Computed values

As measured, Cs2MoO4 (Pnma) has a volume of 23.15 Å³/atom (diffraction). When orthorhombic cesium molybdate is calculated with r²SCAN, the volume is 23.2 Å³/atom.
We ran r2SCAN, of the electrons alone on iridium(III) iodide (C2/m, #12) and found that its birefringence is 0.439 and its refractive index is 2.641.
We ran GGA-PBEsol on Nb₂CN (P6̄m2, #187) and found that its resistivity at 300 K of a square wire 8 nm wide is 22.9 μΩ cm.
When Pt₄Pd₃Ir₃H₂ (P4̄m2, #115) is calculated with r²SCAN, the width of the hyperbolic range of photon energy is 0.00 eV, the chroma C* is 3, the lightness L* is 89, the redness a* is 1, the yellowness b* is 3 and the least plasma energy over polarisations is 3.92 eV.
When La2Au2Cd (P4/mbm) is calculated with r2SCAN+rVV10, the theoretical band gap is 0.00 eV.
We ran r2SCAN, for one domain at 0 K on Ba₃Ga₃Ge₂TaO₁₄ (P321, #150) and found that its size of the longitudinal piezoelectric coefficient d along c is 0.0 pC/N.
When CsMoO₆As (Fddd, #70) is calculated with r2SCAN with independent particles and HSE06's gap, the electronic permittivity by independent particles is 3.48, the Abbe number is 28.6, the spread of the onset of absorption between polarisations is 0.26 eV, the limiting solar efficiency of a film 500 nm thick is 0.0 % and the absorption coefficient at 589 nm is 0.00 per μm.
Measurements on ZnYAsO (P4/nmm) find a band gap of 1.9 eV (optical). We ran r2SCAN+rVV10 on ZnYAsO (P4/nmm, #129) and found that its theoretical band gap is 1.59 eV.
As measured, NaCs2AsO4 (P21/m) has a volume of 19.27 Å³/atom (diffraction). We ran r²SCAN on NaCs₂AsO₄ (P2₁/m, #11) and found that its volume is 19.3 Å³/atom.
We ran r2SCAN+rVV10 on YBr3(ClO2)2 (P-1) (remark: without LO-TO splitting) and found that its highest zone-center phonon is 827 cm-1.
We ran HSE06+D3 on NbO2Cl (P21/m) and found that its formation energy is -2.30 eV/atom.
We ran r²SCAN on Bi₂MgCa (P4/nmm, #129) and found that its volume is 30.0 Å³/atom.
When hafnium diantimonide (I4/mcm, #140) is calculated with r²SCAN, the theoretical band gap is 0.00 eV.
When zirconium nitride bromide (R3̄m, #166) is calculated with r2SCAN+D4, the density-of-states mass of the electrons is 2.82 mₑ, the electrons' least distance to the next band, among the states near their edge is 1.13 eV, the electron mass in the lightest direction is 0.54 mₑ, the electrons' distance to the next band at their edge is 1.18 eV, the density-of-states mass of the holes is 1.32 mₑ and the holes' least distance to the next band, among the states near their edge is 0.74 eV.
We ran r2SCAN+rVV10 on AuPH₂ (P4₂22, #93) and found that its formation energy is -0.07 eV/atom.
When LiTaN2 (I41/amd) is calculated with HSE, the theoretical band gap is 0.82 eV.
We ran r²SCAN on Al₃MoB₈ (R3̄m, #166) and found that its formation energy is -0.12 eV/atom.
We ran GGA-PBEsol on InPtPa (F4̄3m, #216) and found that its mean linear thermal expansion at 300 K in the full quasi-harmonic approximation by PBEsol is 8.7 10⁻⁶/K and its share of the other modes' expansion at 300 K that stiffening modes cancel, by PBEsol is 0.0 %.
When GaLaCaO₄ (Pnma, #62) is calculated with HSE, the theoretical least direct gap is 5.18 eV.
We ran r2SCAN+rVV10 on Cu₂Li₂NaS₃ (R3̄m, #166) and found that its volume is 15.9 Å³/atom.
When Sn₄CdCs₂ (Imm2, #44) is calculated with HSE, the theoretical band gap is 1.26 eV.
We ran r²SCAN on Sr₃Ti₃O₁₂B₂ (P6̄2m, #189) (nonmagnetic calculation) and found that its density is 4.25 g/cm³ and its cohesive energy is 6.50 eV/atom.
When MgBiCsSe₃ (Cmcm, #63) is calculated with HSE, the theoretical band gap is 1.57 eV.
We ran GW (G0W0@r2SCAN) on AuNaF₂ (R3̄m, #166) (start: r²SCAN) and found that its theoretical band gap is 3.55 eV.